Calculated properties

ScICl (space group P1, No. 1), (001) biaxial strain, ε_∥ = +1.5%, ε_⊥ = 0 by rev-vdW-DF2 → computed bandgap energy 0.0 eV
Co4P4Se3S (space group R3, No. 146), +2% (11-20) biaxial strain by HSE → computed bandgap energy 1.5 eV
CdY2Cu2 (space group P4/mbm, No. 127) by HSE → computed bandgap energy 0.0 eV
titanium(IV) telluride (space group Pa-3, No. 205) by HSE06+D3(BJ) (remark: doubtful) → computed bandgap energy 0.3 eV; vs experiment: TiTe2 (P-3m1): band gap 0 eV (metallic, no gap)
InCrBF6 (space group P1), spins parallel by revPBE0 → computed bandgap energy 4.5 eV
PbZnTe2 (space group R3m, No. 160), -1% (0001) biaxial strain by GW (G₀W₀@r²SCAN) → computed bandgap energy 1.3 eV
Sn2VS3Te3 (space group P3m1, No. 156) by SCAN → computed bandgap energy 0.0 eV
MgCd2Te3 (space group Cc, No. 9) by HSE → computed bandgap energy 2.1 eV